DFT results

Formula, Space group, Method, Remark, Result, measured
RhPtZnGa intermetallic, "Pmmm, No. 47", DFT-r2SCAN, -, interband ε2 (3 eV) 12; interband ε2 (5 eV) 6.7, -
Y2Pd6Si (yttrium palladium silicide), "R-3m, No. 166", DFT-r2SCAN, -, "electrons per atom (filled shells, Y 4d) 1.8; band centre from the Fermi level (filled shells, Y 4d) -3.17 eV; electrons per atom (filled shells, Pd 4d) 9.3; band centre from the Fermi level (filled shells, Pd 4d) -3.54 eV; electrons per atom (filled shells, Si 3p) 2.8; band centre from the Fermi level (filled shells, Si 3p) -4.37 eV", -
Y2W2C3 (yttrium tungsten carbide), "C2/m, No. 12", DFT-r2SCAN, -, formation energy -0.4 eV/atom, -
ScNi4Si2 (scandium nickel silicide), "P4_2/mnm, No. 136", DFT-r2SCAN, -, mean Bader basin volume (Sc) 10.4 Å³; mean Bader basin volume (Ni) 12.5 Å³; mean Bader basin volume (Si) 13.4 Å³, -
Ca2ZnGe3 (calcium zinc germanide), "P6_3/mmc, No. 194", DFT-r2SCAN, -, plasma frequency 1.47 eV; rms Fermi velocity 4.04 ×10⁵ m/s; resistivity times mean free path 99.2 ×10⁻¹⁶ Ω m²; lowest plasma frequency 1.07 eV; highest plasma frequency 1.63 eV; resistivity times mean free path along best axis 81.6 ×10⁻¹⁶ Ω m², -
Tl2TaSCl5, "I4mm, No. 107", r2SCAN+rVV10, -, volume 26 Å³/atom, -
ZrCu4ZnAl2 intermetallic, "R-3m, No. 166", DFT-r2SCAN, -, width of hyperbolic range 0.00 eV; mean interband ε2 from 800 to 2500 nm 33, -
MnPd6Pt, Fm-3m, DFT-r2SCAN, -, bulk modulus 187 GPa, -
perovskite-type GdRh3B, -, DFT-r2SCAN, "metallic, and in good metals electrons carry most of the heat", bulk over shear modulus 2.15; longitudinal sound speed 5.38 km/s; transverse sound speed 2.88 km/s; mean sound speed 3.22 km/s; Debye temperature 391 K; minimum lattice thermal conductivity 1.0 W/(m K), -
SrAlH5, Pbcm, DFT-r2SCAN, -, shear modulus 26.0 GPa; Young's modulus 65.3 GPa; Poisson ratio 0.26; density 2.74 g/cm³; hydrostatic bulk modulus 44.4 GPa; universal anisotropy index 1.3, -
CuCrHfS4 (copper chromium hafnium sulfide), "P2, No. 3", r2SCAN shifted to the HSE06 gap, -, theoretical onset above band gap 0.22 eV; onset of direct absorption at 10 per μm 2.12 eV; direct absorption at 589 nm 8.5 per μm; efficiency of an ideal solar cell 0.5 μm thick by direct absorption 23.0 %, -
ScHfZn intermetallic, "I4mm, No. 107", DFT-r2SCAN, -, wavelength (dip in reflectance) 460 nm; reflectance (dip in reflectance) 47 %, -
NaCa2TiCl8 (sodium calcium titanium chloride), "P2/m, No. 10", r2SCAN+U+rVV10 shifted to the HSE06 gap, -, refractive index at 589 nm (at 34° from c) 1.75; refractive index at 589 nm (at 34° from a) 1.77; refractive index at 589 nm (along b) 1.79, -
Np2AsON, "P3m1, No. 156", DFT-r2SCAN, -, plasma frequency 0.40 eV; rms Fermi velocity 0.85 ×10⁵ m/s; resistivity times mean free path 287 ×10⁻¹⁶ Ω m²; lowest plasma frequency 0.26 eV; highest plasma frequency 0.45 eV; resistivity times mean free path along best axis 227 ×10⁻¹⁶ Ω m², -
TaNbCrMn, P4mm, DFT-r2SCAN, -, "electrons per atom (filled shells, Mn 3d) 5.9; band centre from the Fermi level (filled shells, Mn 3d) -1.71 eV", -
Cu2C4N2H4SI2, "P-1, No. 2", r2SCAN+rVV10, -, bulk over shear modulus 2.19; longitudinal sound speed 2.83 km/s; transverse sound speed 1.51 km/s; mean sound speed 1.69 km/s; Debye temperature 204 K; minimum lattice thermal conductivity 0.54 W/(m K), -
KOsF6, R-3, DFT-r2SCAN, -, Neel temperature 3.2 K; mean field temperature 4.4 K; Curie Weiss temperature -4.3 K; magnon bandwidth 0.79 meV; fastest magnon speed 0.35 km/s, -
Sr2NiWO6, I4/m, DFT-HSE06, -, theoretical band gap 4.3 eV, "optical gap 3.17 eV (from a Tauc plot for direct transitions, at room temperature, by diffuse reflectance, on a powder)"
RbMn(PO4)2, "P-1, No. 2", r2SCAN+U, -, site moments (Mn) 2.60 μB, -
TiCo3Al2 intermetallic, "Cmmm, No. 65", DFT-r2SCAN, -, net magnetic moment 0.0 μB/atom, -
K2FeIO6, "Fm-3m, No. 225", r2SCAN shifted to the HSE06 gap, -, refractive index at long wavelengths 2.23; electronic permittivity 4.97; refractive index at 589 nm 2.45; onset of direct absorption at 1 per μm 2.52 eV; theoretical onset above band gap 0.20 eV; onset of direct absorption at 10 per μm 2.94 eV, -
Ca3Pd2Ge7, Cmmm, DFT-r2SCAN, -, absorption of a small sphere in water (400 to 700 nm) 20 μm²/μm³; absorption of a small sphere in water (700 to 1350 nm) 4.1 μm²/μm³, -
Sc4RuIr2Sn, R-3m, DFT-r2SCAN, -, mean Bader charge (Sc) 1.56 e; mean Bader charge (Ru) -1.31 e; mean Bader charge (Ir) -2.07 e; mean Bader charge (Sn) -0.78 e, -
La2Pt3Al5 intermetallic, "Ibam, No. 72", DFT-r2SCAN, -, nearest neighbours (Pt–Al) 2.53 Å; nearest neighbours (La–Pt) 3.19 Å, -
MnCrI4 (manganese chromium iodide), "C2/m, No. 12", r2SCAN+U+rVV10, -, hole mass (along b) 0.39 m_e; hole mass (at 3° from a) 1.8 m_e; hole mass (at 3° from the normal to the ab plane) 12 m_e, -
Ba2MgS3 (barium magnesium sulfide), "Pnma, No. 62", r2SCAN+rVV10, -, mean Bader basin volume (Ba) 27.0 Å³; mean Bader basin volume (Mg) 6.1 Å³; mean Bader basin volume (S) 35.0 Å³, -
Ti9Cr4Fe intermetallic, "P6_3/mmc, No. 194", DFT-r2SCAN, -, formation energy 0.1 eV/atom, -
BiAlSCl4, I-4, r2SCAN+rVV10, -, mean Bader basin volume (Bi) 22.5 Å³; mean Bader basin volume (Al) 4.5 Å³; mean Bader basin volume (S) 29.1 Å³; mean Bader basin volume (Cl) 32.5 Å³, -
Ba3AlO4F, "Pnma, No. 62", DFT-r2SCAN, -, elastic constant (C11) 128 GPa; elastic constant (C12) 59.9 GPa; elastic constant (C13) 49.6 GPa; elastic constant (C22) 150 GPa; elastic constant (C23) 66.3 GPa; elastic constant (C33) 108 GPa, -
Cs2BaU2O7 (cesium barium uranium oxide), "I4/mmm, No. 139", r2SCAN+U shifted to the HSE06 gap, -, refractive index at 589 nm (across c) 1.96; refractive index at 589 nm (along c) 2.02, -
La8RuAu2C (lanthanum ruthenium gold carbide), "P-1, No. 2", DFT-r2SCAN, -, formation energy -0.4 eV/atom, -
InGaThCl6 (indium gallium thorium chloride), "P-31c, No. 163", r2SCAN+rVV10, -, electron mass (in the ab plane) 45 m_e; electron mass (along c) 21 m_e, -